Simulation summary

Compound  Space group  System  Method  Remark  Volume [Å³ per atom]  measured
Ba2ZrPbO6  Fm-3m  -0.75% biaxial strain in the (111) plane  r2SCAN  -  15  -
tetragonal IrNi<sub>3</sub>Si<sub>8</sub>  P4/mmm, no. 123  -  SevenNet-l3i5 (machine-learned potential)  doubtful: it relaxed to a cell whose proportions differ from the given one's by over 8%  14  -
trigonal Mg<sub>2</sub>ZnS<sub>3</sub>  P3m1, no. 156  -  PBE  -  22  -
monoclinic Ir<sub>2</sub>PtCoSi<sub>4</sub>  Pm, no. 6  -  PBE  -  14  -
orthorhombic FeCoB<sub>2</sub>  Pmn2<sub>1</sub>, no. 31  +1.5% biaxial strain in the (001) plane  PBE  -  8  -
β-tridymite SiO2  P63/mmc  -  MACE-MPA-0 (machine-learned potential)  -  17  volume 15.23 Å³/atom (diffraction)
CuBr-IV  P4/nmm, no. 129  -  LDA  -  20  CuBr (F-43m): volume 23.03 Å³/atom (diffraction)
rhombohedral Pb<sub>2</sub>ZrSnO<sub>6</sub>  R3m, no. 160  -  PBEsol  -  14  -
SiCO4  Cc  -  PBEsol  -  10  -
ZrFe6Ge6  P6/mmm  +1.2% biaxial strain in the (11-20) plane  PBEsol  -  13  unstrained ZrFe6Ge6 (P6/mmm): volume 13.59 Å³/atom (diffraction)
LuLaRu6Si4  P6/mmm  at 1.5 GPa  r2SCAN  -  16  -
monoclinic SnWSe<sub>4</sub>  P2/m, no. 10  at 4 GPa  rev-vdW-DF2  -  22  -
hexagonal ScTaInC  P6<sub>3</sub>mc, no. 186  -0.8% biaxial strain in the (0001) plane  PBEsol  -  16  -
SrHfBi2Sb4  P4/mmm  at 1 GPa  PBE  -  28  -
rhombohedral TiTaCAl  R3m, no. 160  -3% uniaxial strain along [11-20]  PET-MAD-S 1.6 (machine-learned potential)  -  14  -
orthorhombic Pt<sub>2</sub>Ge  Pnma, no. 62  -  PET-OMat-S (machine-learned potential)  -  16  -